When LiCuCoF6 in P42nm is calculated with r²SCAN+U, the mean Bader charge on lithium atoms is 0.92 e, the mean Bader charge on copper atoms is 1.48 e, the mean Bader charge on cobalt atoms is 2.00 e and the mean Bader charge on fluorine atoms is -0.73 e.

We ran r²SCAN+U on beta-Sr2CrO4 in Pna21 and found that its mean atomic volume is 14.7 Å³/atom. Experiment gives it a volume of 14.80 Å³/atom (diffraction).

When ScZrRhZn in P4mm is calculated with r2SCAN, the optical absorption per unit volume of a small spherical particle in water between 400 and 700 nm is 18 μm²/μm³ and the optical absorption per unit volume of a small spherical particle in water between 700 and 1350 nm is 5.1 μm²/μm³.

When Ac2Ni2Se in R-3m is calculated with r²SCAN+rVV10, the saturation magnetic polarisation Js is 0.032 T and the degree of spin polarisation at the Fermi energy is -38 %.

When C21H12ClN3O in P-1 is calculated with r²SCAN+rVV10, the magnitude of the Cl quadrupole coupling constant is 68.2 MHz and the maximum chlorine nuclear quadrupole resonance (NQR) frequency is 34.2 MHz.

We ran r2SCAN on Sr2Ir4Ga3Ge in P-4m2 and found that its DOS(EF) (with SOC) is 0.45 per eV per atom.

When Ti2Pd3Zn in P4mm is calculated with r2SCAN, the 450 nm reflectance is 48 %, the 550 nm reflectance is 46 %, the 633 nm reflectance is 47 % and the 650 nm reflectance is 47 %.

We ran r²SCAN shifted to the HSE06 gap on LaGaOS2 in Pca21 and found that its RI at 589 nm (along a) is 2.33, its refractive index n along [010] at λ = 589 nm is 2.47 and its refractive index for 589 nm light polarised parallel to the c-axis is 2.37.

When WPd4 in R-3m is calculated with r2SCAN, the calculated E_gap with SO coupling is 0.00 eV.

When Rb2AuPuO6 in I4/mmm is calculated with r²SCAN+U, the distance to the convex hull is 36 meV atom⁻¹ and the theoretical density is 7.20 g/cm³.

When Li3CeY2Se6 in C2/m is calculated with r²SCAN shifted to the HSE06 gap, the refractive index extrapolated to infinite wavelength is 2.23, the high-frequency dielectric constant ε∞ is 4.97, the real refractive index (589 nm) is 2.31, the Δn (long-wavelength limit) is 0.078, the Δn at 589 nm is 0.091 and the energy at which direct absorption first reaches 1 per micrometre is 3.12 eV.

When Ti4SnO10 in P-1 is calculated with r2SCAN, the number of 3d electrons per titanium atom in filled states is 1.9, the DOS-weighted average of E − E_VBM over occupied Ti 3d states is -3.58 eV, the number of 5s electrons per tin atom in filled states is 0.6, the DOS-weighted average of E − E_VBM over occupied Sn 5s states is -6.89 eV, the number of 5p electrons per tin atom in filled states is 0.8 and the DOS-weighted average of E − E_VBM over occupied Sn 5p states is -4.51 eV.